Simulation summary

Hg<sub>3</sub>BeSe<sub>4</sub> (space group I-42m) by DFT-HSE06 → net magnetic moment 0.00 μB per atom
PbMg(BO3)2 (space group R-3) by r2SCAN+rVV10 → formation energy -2.30 eV per atom
Ti3VC4 (space group Cmmm), dilute F solute by DFT-r2SCAN → heat of solution of F on C's site -3.91 eV, heat of solution of F on C's site at saturation 0.30 eV, change of volume by one atom of F on C's site 4.4 Å³
Li<sub>2</sub>SrZn (space group R3m) by rev-vdW-DF2 → net magnetic moment 0.00 μB per atom
Hf<sub>2</sub>Co<sub>3</sub>Ni<sub>4</sub> (space group C2/m) by DFT-r2SCAN → density 11.28 g/cm³, energy above competing phases 17 meV/atom, cohesive energy 5.41 eV/atom, states at Fermi level 0.65 per eV per atom
Ti<sub>2</sub>TlC MAX phase, (10-11) surface plane by DFT-PBEsol → surface energy 2.01 J/m²
triclinic P₁₆Sb₁₆Sn₁₆TcZn₁₅ (space group P1, #1) by r2SCAN+rVV10 → bulk modulus 61 GPa
AgSn<sub>2</sub>Te<sub>3</sub> (space group Immm) by r2SCAN+rVV10 → bulk modulus 54 GPa
Mg7In8MoF40 (space group P-1) by DFT-r2SCAN → shear modulus 36 GPa, Young's modulus 95 GPa
CuAu-ordered GaAlAs2 (space group P-4m2) by DFT-HSE06 → theoretical band gap 1.88 eV
La<sub>3</sub>InTe<sub>6</sub> (space group Cmc2<sub>1</sub>) by the study of doping limits (r2SCAN, against HSE06's band edges) → p-type doping limit above the valence-band top 0.03 eV
tetragonal Al₂Pd₅Pr(001) surface (space group I4/mmm) by DFT-r2SCAN → adsorption energy of C by r2SCAN 3.014 eV, adsorption energy of CH3 by r2SCAN 0.04 eV, adsorption energy of C less that of CH3 by r2SCAN 2.98 eV
tetragonal YSi<sub>2</sub>, (112) surface plane, slab: large by RPBE → adsorption energy of OH by RPBE -0.58 eV
Fe<sub>8</sub>Zn (space group I4/mmm), (110) surface plane by DFT-r2SCAN → surface energy 2.23 J/m²
Tl3VSe2S2 (space group Fmm2) by G0W0 from r2SCAN (with r2SCAN's spin-orbit coupling added) → theoretical least direct gap by G0W0 with spin-orbit coupling 2.25 eV, theoretical excess of the least direct gap over the band gap by G0W0 with spin-orbit coupling 0.00 eV
BaPd<sub>2</sub>Sb<sub>2</sub> (space group I4/mmm), (105) surface plane by DFT-r2SCAN → surface energy 0.59 J/m²
Hf<sub>6</sub>ON (space group R-3), (01-12) surface plane by DFT-r2SCAN → work function 3.80 eV
wurtz-stannite Cu<sub>2</sub>CdSnS<sub>4</sub> by DFT-r2SCAN → bulk modulus 71 GPa
SrPt<sub>2</sub>As<sub>2</sub> (space group P2<sub>1</sub>/c), (10-1) surface plane by r2SCAN+rVV10 → work function 4.16 eV
Sn2Te5 (space group C2/m) by DFT-HSE06 → theoretical least direct gap 0.81 eV
Co<sub>2</sub>Ni (space group I4/mmm) by DFT-r2SCAN → bulk modulus 213 GPa
Mn<sub>2</sub>Fe<sub>21</sub>B<sub>6</sub> (space group Fm-3m), (100) surface plane by DFT-r2SCAN → surface energy 2.61 J/m²
Ta<sub>2</sub>V<sub>2</sub>C<sub>3</sub> (space group C2/m) by DFT-r2SCAN → highest vibration at Γ, without the longitudinal shift 733 cm⁻¹
Fe<sub>7</sub>Co<sub>4</sub>Ga (space group P4/mmm), face: (1 0 0) by DFT-r2SCAN → surface energy of the lowest termination of (100) 1.68 J/m², work function of the lowest termination of (100) 4.54 eV
ScGe<sub>3</sub> (space group Cmcm) by DFT-PBEsol → bulk modulus 89 GPa
Ca(OH)<sub>2</sub> (space group P-3m1) by r2SCAN+rVV10 → shear modulus 25 GPa, Young's modulus 63 GPa [lab value: shear modulus = 20.9 GPa (single crystal, Brillouin scattering), Young's modulus = 52.2 GPa (single crystal, Brillouin scattering)]
Mo<sub>2</sub>SbS<sub>2</sub> (space group P2<sub>1</sub>/m) by DFT-PBEsol → net magnetic moment 0.00 μB per atom
LiZn12 (space group I4/mmm), (101) surface by DFT-r2SCAN (remark: on the LiZn4 side of (101), with the saddle 0.21 eV below the gas) → barrier to splitting gaseous H2O in r2SCAN 0.00 eV
CaZrTeO<sub>6</sub> (space group P312) by r2SCAN+rVV10 → density 4.84 g/cm³, energy above competing phases 58 meV/atom, cohesive energy 5.65 eV/atom
rock-salt CdS (space group Fm-3m) by DFT-HSE06 → formation energy -0.64 eV per atom [lab value: CdS (P63mc): formation enthalpy = -161.9 kJ/mol, or -0.839 eV/atom (single crystal, 298 K)]
Cs<sub>3</sub>Ta(O<sub>2</sub>)<sub>4</sub> (space group I-42m) by DFT-r2SCAN → volume 19.1 Å³ per atom
Co<sub>8</sub>AlO<sub>4</sub>(PO<sub>4</sub>)<sub>3</sub>F<sub>4</sub> (space group P1) by r2SCAN+U → formation energy -2.05 eV per atom